Calculated properties

We ran DFT-HSE06 on ZnBeSi$_2$N$_4$ (I$\bar{4}$, no. 82) and found that its calculated band gap E$_g$ is 4.79 eV. We ran DFT-HSE06 on TiCu$_2$P$_2$ (P$\bar{3}$m1, no. 164) and found that its calculated band gap E$_g$ is 0.00 eV. When sarrabusite (Pb$_5$Cu(SeO$_3$)$_4$Cl$_4$) is calculated with DFT-HSE06, the calculated band gap E$_g$ is 3.29 eV. We ran DFT-HSE06 on Mg$_3$(AsO$_4$)$_2$ (I$\bar{4}$, no. 82) and found that its calculated band gap E$_g$ is 5.45 eV. We ran DFT-r2SCAN on Fr$_3$BiF$_6$ (P2$_1$/c, no. 14) and found that its calculated band gap E$_g$ is 5.11 eV. When Sc$_2$Hf$_3$Si$_4$ (P2$_1$/c, no. 14) is calculated with DFT-r2SCAN, the calculated band gap E$_g$ is 0.00 eV. We ran DFT-HSE06 on Cu2HgGeSe2S2 (Fmm2) and found that its calculated band gap E$_g$ is 0.84 eV. We ran DFT-HSE06 on KMnPO$_4$ (P$\bar{1}$, no. 2) and found that its calculated band gap E$_g$ is 4.75 eV. When RbLiCu$_2$(SO$_4$)$_2$(OH)·H$_2$O (Cm, no. 8) is calculated with r²SCAN+U, the calculated band gap E$_g$ is 0.28 eV. When C$_{12}$H$_8$F$_2$N$_2$ (P2$_1$/c, no. 14) is calculated with r²SCAN+rVV10, the calculated band gap E$_g$ is 1.84 eV. We ran r²SCAN+U on Na$_2$CePuBr$_8$ (P2/m, no. 10) and found that its calculated band gap E$_g$ is 1.07 eV. When La$_9$Sb$_5$O$_5$ (P4/n, no. 85) is calculated with r²SCAN+rVV10, the calculated band gap E$_g$ is 0.00 eV. When C2H4NaO6P (P2/c) is calculated with r²SCAN+rVV10, the calculated band gap E$_g$ is 5.63 eV. When K2BaCdAs2 (Pmc21) is calculated with DFT-HSE06, the calculated band gap E$_g$ is 0.76 eV. When Pr2H2I3Br (P3m1) is calculated with r²SCAN+rVV10 (remark: 4f levels left out), the calculated band gap E$_g$ is 3.37 eV. We ran DFT-HSE06 on Tl4Dy3BiS8 (R-3m) (remark: 4f levels left out) and found that its calculated band gap E$_g$ is 1.54 eV. We ran r²SCAN+rVV10 on CsAgZrTe$_3$ (P2$_1$/m, no. 11) and found that its calculated band gap E$_g$ is 0.36 eV. We ran r²SCAN+rVV10 on Ba3ScP3 (Pnma) and found that its calculated band gap E$_g$ is 1.29 eV. When UAsS (P4/nmm, no. 129) is calculated with DFT-r2SCAN, the calculated band gap E$_g$ is 0.00 eV. Experimentally, UAsS (P4/nmm) has a band gap of 0 eV (a metal, no gap). We ran DFT-HSE06 on AgUSe$_3$ (R$\bar{3}$, no. 148) and found that its calculated band gap E$_g$ is 1.43 eV. When V5WMn4 (P4/mmm) is calculated with DFT-r2SCAN, the calculated band gap E$_g$ is 0.00 eV. We ran DFT-r2SCAN on Li$_2$VHO$_2$ (P$\bar{3}$m1, no. 164) and found that its calculated band gap E$_g$ is 0.57 eV. We ran DFT-HSE06 on Rb$_3$Ac$_2$BiS$_6$ (C2/m, no. 12) and found that its calculated band gap E$_g$ is 3.76 eV. We ran DFT-HSE06 on La4Ce3AcN8 (R-3m) and found that its calculated band gap E$_g$ is 0.00 eV.